* trigonal SnSi5 (P3m1, no. 156), -1% biaxial strain parallel to (0001): DFT-PBE (remark: without LO-TO splitting) highest-frequency Γ mode without LO–TO splitting 480 cm⁻¹
* trigonal PbZnSSe (P3m1, no. 156): PBE+D3(BJ) formation energy from the elements -0.48 eV per atom
* orthorhombic Ba2SrTi3O9 (Amm2, no. 38), -0.5% biaxial strain parallel to (001): DFT-PBE (remark: doubtful) hole effective mass (harmonic mean over directions) 1.133 mₑ
* chalcopyrite silver gallium sulfide (I-42d, no. 122), +3% biaxial strain parallel to (001), zero out-of-plane strain: PET-OMat-S (machine-learned potential) (remark: without LO-TO splitting) highest-frequency Γ mode without LO–TO splitting 308 cm⁻¹ [expt.: unstrained AgGaS2 (I-42d): highest zone-centre phonon = 368 cm⁻¹ (a transverse E mode)]
* carbon (C), two-dimensional crystal, isotropic in-plane strain of +0.8%: PET-OMat-S (machine-learned potential) E_strain 4.235 meV per atom, mean normal membrane stress (tension positive) 3.166 N/m
* orthorhombic RhPtO4 (Cmmm, no. 65), under uniaxial strain of -0.75% in the [010] direction: DFT-PBEsol lattice parameter a 6.338 Å, cell parameter along the b axis 6.329 Å, c 3.137 Å, mass density 9.555 g/cm3, mean distance to the closest neighbouring atom 1.955 Å, shortest Rh–X distance (X in the first shell) 1.944 Å
* tetragonal Ru2HgSi (P4/mmm, no. 123), under uniaxial strain of +2.4% in the [110] direction: LAK DOS within ~0.2 eV of E_F 0.961 states/eV per atom, average band velocity magnitude at E_F 3.366 10⁵ m/s
* rhombohedral ordered GaP0.25As0.75 (R3m, no. 160): GFN1-xTB (tight binding) atomic volume 23.6 Å^3/atom
* wurtzite AlN (P63mc): PBEsol0 calculated VBM–CBM gap 6.32 eV [expt.: band gap = 6.2 eV (2H, 300 K)]
* monoclinic sodium hydroxide (P21/m, no. 11), -2% biaxial strain parallel to (001): DFT-PBEsol E_strain 3.372 meV per atom, average in-plane normal stress (+ tensile, − compressive) -2.424 GPa
* monoclinic ZrSn3O8 (P2, no. 3): HSE06@PBE calculated direct band gap 4.157 eV
* orthorhombic GeVCSn (Pmm2, no. 25): DFT-PBE mass density 5.526 g/cm3, mean distance to the closest neighbouring atom 2.140 Å, lattice parameter a 3.323 Å, cell parameter along the b axis 3.798 Å, c 6.054 Å, V-site bond length averaged over the 2 nearest neighbours 1.919 Å
* MgSiO3 (R32): MACE-MPA-0 (machine-learned potential) shear modulus (VRH average) 117.1 GPa, Young's modulus (Voigt–Reuss–Hill average) 295.2 GPa, C11 355.7 GPa, C12 151.5 GPa, C13 101.7 GPa, C33 426.0 GPa [expt.: MgSiO3 (orthorhombic perovskite (Pbnm), Pnma): shear modulus = 175 GPa (300 K, Brillouin light scattering); MgSiO3 (phase not stated): Young's modulus = 90 GPa (ceramic)]
* Ca3HgCu2O6 (P2/m): DFT-PBE atomic volume 13.2 Å^3/atom
* rhombohedral Li3Fe3PdO8 (R-3m, no. 166), +0.8% biaxial strain parallel to (0001): DFT (r2SCAN) net spin moment 1.00 μ_B/atom
* tetragonal ordered NaCl0.75Br0.25 (I4/mmm, no. 139), -0.75% biaxial strain parallel to (100): DFT-PBE wavenumber of the lowest-lying optical phonon at the Brillouin zone centre (negative if imaginary) 70.27 cm⁻¹, average ε_∞ 2.580, n_avg (long-wavelength limit, mean over directions) 1.606
* trigonal TiTaNb4N6 (P3m1, no. 156): DFT (r2SCAN) calculated VBM–CBM gap 0.00 eV
* tetragonal Cs3NiF5 (P4/mbm, no. 127): DFT (r2SCAN) atomic volume 22.1 Å^3/atom
* Hf2N2O (C2/c): SevenNet-0 (machine-learned potential) atomic volume 12.7 Å^3/atom
* CaH2O2, two-dimensional crystal, in the unit cell of CdH2O2: DFT (r2SCAN) E_vac − E_CBM 0.71 eV
* trigonal ordered Ge0.125Si0.875C (P3m1, no. 156): DFT-PBE atomic volume 10.7 Å^3/atom
* rhombohedral ordered Sn0.75Si0.25O2 (R-3, no. 148), +2.4% biaxial strain parallel to (0001), zero out-of-plane strain: vdW-DF2 average electron effective mass 0.13 mₑ
* monoclinic PbSi2Ge3 (Cm, no. 8): DFT (r2SCAN) DOS within ~0.4 eV of E_F 0.051 states/eV per atom
* GeSe, sheet: DFT-PBE lattice parameter a 3.978 Å, cell parameter along the b axis 4.274 Å, mean distance to the closest neighbouring atom 2.541 Å, thickness t measured between outermost atomic centres 2.603 Å